## BIBO (BiB3O6)
PBEsol results
shear modulus of a randomly oriented polycrystal: 25.7 GPa
isotropic modulus of elasticity E: 65.0 GPa
polycrystalline Poisson's ratio ν: 0.265
stiffness matrix element C11: 188 GPa
stiffness matrix element C12: 65.4 GPa
stiffness matrix element C13: 63.3 GPa

## phenakite (Be2SiO4)
r2SCAN0 results
ion-clamped dielectric constant: 2.63

## Co2VGa (Fm-3m)
PET-OMat (a learned potential that was trained on PBE), at its own relaxed structure and not DFT's results
V/N: 12.0 Å3/atom
experimental value: volume 12.08 Å³/atom (diffraction)

## Fe3Al2Si4 (Cmcm)
revPBE+D3 results
spin moment of iron: 0.00 μ_B

## orthorhombic perovskite TbFeO3
LDA results
remark: 4f moments left out
spin moment of iron: 0.80 μ_B
experimental value: ordered moment 4.8 μB (for Fe, 1.5 K, neutron diffraction)

## Cs3Bi2Br9 (P-3m1), on the r2SCAN+rVV10 structure
HSE06 with spin-orbit coupling results
calculated energy band gap: 2.24 eV
experimental value: band gap 2.56 eV (undoped)

## W (Im-3m)
LDA results
lattice parameter a: 3.135 Å
experimental value: a = 3.165 Å (α, bcc, 298 K)

## LaV2Al20 (Fd-3m)
vdW-DF-cx results
E_form: -0.22 eV/atom

## CaBi2 (Cmcm)
PBE+D3 results
vL: 2.94 km/s
shear-wave speed: 1.61 km/s
TD: 171 K
experimental value: Debye temperature 157 K (orthorhombic ZrSi2 type, single crystal, calorimetric, low-temperature specific heat in 500 Oe)

## D023 HfAl3
PBE0 results
V/N: 17.0 Å3/atom

## P2Se5 (P21/c)
HSEsol results
calculated energy band gap: 2.06 eV

## FeV2O4 (Fd-3m)
r2SCAN+D4 results
V/N: 10.4 Å3/atom
experimental value: volume 10.79 Å³/atom (diffraction)